- KNaGeO3 (Pna21): PBE0 calculated widest gap near the Fermi level 5.755 eV, calculated gap between filled and empty levels 5.755 eV
- alpha-V2Zn3O8, Fe_Zn defect (site 1 of 2), 1/6 substitution: HSE06 hybrid DFT calculated widest gap near the Fermi level 2.567 eV, calculated gap between filled and empty levels 2.567 eV, net spin moment of the cell 4 μB, largest spin moment on one atom 3.554 μB [measured: undoped V2Zn3O8 (Cmce): band gap = 2.96 eV (powder, UV-vis absorption edge with integrating sphere)]
- hexagonal CaF2 (P-62m, hexagonal), v_F (q = 0) defect (4-fold site), periodic cell with 54 atoms: r2SCAN meta-GGA calculated widest gap near the Fermi level 6.096 eV, calculated gap between filled and empty levels 1.549 eV [measured: undoped CaF2 (fluorite, Fm-3m): band gap = 12.0 eV]
- orthorhombic Bi2Co2TaSc (Pmn2_1, orthorhombic): HSE06 hybrid DFT calculated widest gap near the Fermi level 1.064 eV, calculated gap between filled and empty levels 1.064 eV
- monoclinic ordered Hg0.4Zn0.6Se (Cm, monoclinic), v_Se (q = 0) defect (site 2 of 5), periodic cell with 30 atoms: HSE06 hybrid DFT calculated widest gap near the Fermi level 1.109 eV, calculated gap between filled and empty levels 1.109 eV
- monoclinic InNaRb2I4 (P2/m, monoclinic), Tl_In defect, 1/4 substitution: r²SCAN+D4 calculated widest gap near the Fermi level 3.172 eV, calculated gap between filled and empty levels 3.172 eV
- GeSi7 (Pmma), neutral Ge-on-Si antisite (site 2 of 5), 32-atom cell: evGW0@PBEsol calculated widest gap near the Fermi level 0.721 eV, calculated gap between filled and empty levels 0.721 eV
- trigonal Ga2InP2As (P3m1, trigonal): HSE06 hybrid DFT calculated widest gap near the Fermi level 1.462 eV, calculated gap between filled and empty levels 1.462 eV